| Compound | Space group | System | Theory | Remark | Result | measured |
|---|---|---|---|---|---|---|
| GaAlAs<sub>2</sub> | P3m1 | (11-20) slab, film 4.0 angstroms in thickness | HSE06@PBE | - | CBM depth below vacuum 3.40 eV | - |
| Sc<sub>2</sub>Al | P6<sub>3</sub>/mmc | (11-20) slab, film 7.3 angstroms in thickness | DFT-PBE | - | mean nearest-neighbour distance 2.906 Å; film thickness (nucleus to nucleus) 5.120 Å; minimum distance between any two atoms 2.776 Å | - |
| fcc Ir | Fm-3m | (001) surface, 21.1 Å film | DFT-PBEsol | - | density of states N(E) averaged over approximately E<sub>F</sub> ± 0.2 eV 0.977 states/eV per atom | - |
| MgYAg | P31m | Sr-on-Y substitution, substitution level 1/9 | DFT-PBEsol | - | substitutional energy 0.42 eV | - |
| titanium(IV) oxide | I4/m | Hf-on-Ti substitution, substitution level 1/12 | DFT (r2SCAN) | - | theoretical max. energy gap near E<sub>F</sub> 2.192 eV; theoretical E<sub>gap</sub> (HOMO-LUMO) 2.192 eV | undoped TiO2 (phase not stated): band gap = 3.0 eV (298 K) |
| NbW<sub>2</sub>MoS<sub>8</sub> | P-6m2 | - | GFN1-xTB (tight binding) | doubtful: it relaxed to a cell whose proportions differ from the given one's by over 8% | density of states N(E) averaged over approximately E<sub>F</sub> ± 0.4 eV 0.241 states/eV per atom; G<sub>Hill</sub> 27.19 GPa; isotropic Young's modulus in the Voigt–Reuss–Hill (VRH) scheme 70.64 GPa; C<sub>11</sub> 167.5 GPa; C<sub>12</sub> 40.60 GPa; C<sub>13</sub> 14.23 GPa | - |
| RuPt | P-6m2 | (11-20) slab, film 6.8 angstroms in thickness | DFT-PBEsol | - | surface energy γ 2.75 J/m^2 | - |
| rock-salt strontium monoselenide | - | - | DFT (r2SCAN) | - | atomic volume 30.9 Å3/atom | volume = 30.23 Å³/atom (diffraction) |
| RuNiAl2 | P4/mmm | (110) surface, 4.2 Å film | DFT-PBE | doubtful: it includes the strain energy of another functional's geometry | surface energy γ 2.03 J/m^2 | - |
| hafnium germanate | Cmmm | (100) slab, film 6.6 angstroms in thickness | optB88-vdW | - | theoretical electronic band gap 1.40 eV | - |
| caesium aluminate | I4<sub>1</sub>/amd | Si-on-Al substitution, -1% (001) epitaxial strain, dopant fraction 1/8 | DFT-PBEsol | - | substitutional energy 2.77 eV | - |
| Hf<sub>3</sub>ZrS<sub>8</sub> | P2/m | - | DFT (LDA) | - | enthalpy of formation -1.82 eV atom⁻¹ | - |
| gold diantimonide | Pa-3 | - | DFT-PBEsol | - | density of states N(E) averaged over approximately E<sub>F</sub> ± 0.4 eV 0.420 states/eV per atom | - |
| niobium(IV) selenide | P6<sub>3</sub>/mmc | - | r²SCAN+rVV10 | - | enthalpy of formation -0.99 eV atom⁻¹ | - |
| smithsonite (zinc(II) carbonate) | R-3c | - | PBEsol+D3(BJ) | - | electron band mass 0.67 m_0 | - |
| MgCdSi<sub>2</sub>As<sub>4</sub> | I-4 | - | DFT-PBEsol | - | bulk modulus K 65 GPa | - |
| Sc2InN3 | - | (001) film, about 10 Å thick ({110} on the underlying cubic axes) | hybrid DFT (HSE06) | - | theoretical direct gap E<sub>g</sub>,dir 1.610 eV | - |
| In<sub>2</sub>AlP<sub>3</sub> | P3m1 | neutral P vacancy (next to 4 In), 24-atom supercell, elemental reference states | DFT (r2SCAN) | doubtful | defect formation energy 2.74 eV | - |
| Sb2STe2 | R3m | sheet, 1 layer | HSE06@PBE | doubtful | ionization potential (IP) 5.81 eV | - |
| Cd<sub>2</sub>SiGeAs<sub>4</sub> | I-4 | - | DFT-PBEsol | - | atomic volume 24.3 Å3/atom | - |
| Ruddlesden–Popper KLaTiO<sub>4</sub> | - | - | DFT-PBEsol | - | enthalpy of formation -3.07 eV atom⁻¹ | - |
| LaYGeI<sub>2</sub> | R3m | two-dimensional crystal, 1L | DFT (LDA) | doubtful: it includes the strain energy of another functional's geometry | enthalpy of formation -1.44 eV atom⁻¹ | - |
| CuMnSb | I-4m2 | Cd substituting for Sb, 1 in 8 | DFT-PBEsol | - | density of states N(E) averaged over approximately E<sub>F</sub> ± 0.4 eV 0.419 states/eV per atom; total magnetic moment per cell 0.079 μ_B; maximum spin magnetic moment on a single atom 3.816 μ_B | - |
| GaPO4 | I-4 | (100) surface, 4.9 Å film | DFT-PBEsol | - | ionization potential (IP) 8.24 eV | - |
| Sn2GeSe6 | P-31m | sheet, 1 layer | DFT (LDA) | - | ionization potential (IP) 6.04 eV | - |
| Zr<sub>2</sub>MoRh<sub>3</sub> | R-3m | neutral Rh vacancy, 24-atom supercell, elemental reference states | DFT-PBE | - | defect formation energy 2.78 eV | - |
| PbSb2O6-type calcium metaantimonate | P-31m | N-on-O substitution, x_N = 2.08% | DFT (r2SCAN) | - | total magnetic moment per cell 1 μ_B; maximum spin magnetic moment on a single atom 0.706 μ_B | - |
| elemental selenium | P3<sub>1</sub>21 | substitutional As, substitution level 1/27 | MACE-MPA-0+D3(BJ) (machine-learned potential) | doubtful: it relaxed to a cell whose proportions differ from the given one's by over 8% | substitutional energy 0.27 eV | - |
| lead monoselenide | Cmcm | two-dimensional crystal, 3-layer slab | HSE06@PBE | - | theoretical direct gap E<sub>g</sub>,dir 1.427 eV | bulk PbSe (rocksalt, Fm-3m): smallest direct gap = 0.29 eV (300 K) |
| wurtzite CdTe | P63mc | (10-10) surface, 8.1 Å film | DFT-PBE | - | ionization potential (IP) 5.33 eV | CdTe (F-43m): ionisation energy = 5.8 eV |
| hafnon (hafnium(IV) silicate) | - | - | DFT (r2SCAN) | - | mean nearest-neighbour distance 1.705 Å; cell length a 6.582 Å; lattice parameter c 5.972 Å; mean interatomic distance between hafnium and its 8 nearest neighbouring atoms 2.191 Å | a = 6.572, c = 5.963 Å (zircon) |
| BaAl4 | I4/mmm | - | DFT-PBEsol | - | cell length a 4.517 Å; lattice parameter c 11.28 Å; volumetric mass density 3.538 g/cm³; mean nearest-neighbour distance 2.841 Å; minimum distance between any two atoms 2.668 Å | a = 4.566 Å (BaAl4 type), density = 3.54 g/cm³ (X-ray density) |